According to r2SCAN+rVV10, NH4Be2(BO3)F2 (R3) has a calculated E_gap of 6.66 eV. Experiment gives NH4Be2(BO3)F2 (R32) an optical gap of 8.12 eV (UV absorption edge). According to HSE06 hybrid DFT, tetragonal Ta2CsO5F (P41212) has a calculated E_gap of 5.60 eV. According to r2SCAN meta-GGA, trigonal tantalum vanadium tungsten sulfide Ta6V13WS38 (P-3) has a calculated E_gap of 0.00 eV. At the HSE06 hybrid DFT level, monoclinic NaSiSe2 (P2/c) shows a calculated E_gap of 2.68 eV. According to r2SCAN meta-GGA, tetragonal cerium indium oxide Ce7In3O2 (I4/mmm) has a calculated E_gap of 0.00 eV. According to HSE06 hybrid DFT, hexagonal SiP2O7 (P63/m) has a calculated E_gap of 8.29 eV. At the r2SCAN meta-GGA level, OI-TiO2 (Pbca) shows a calculated E_gap of 2.61 eV. When it is measured, the band gap is 3.0 eV (brookite). According to r2SCAN+rVV10, monoclinic indium aluminum sulfide In7AlS8 (Pm) has a calculated E_gap of 1.76 eV.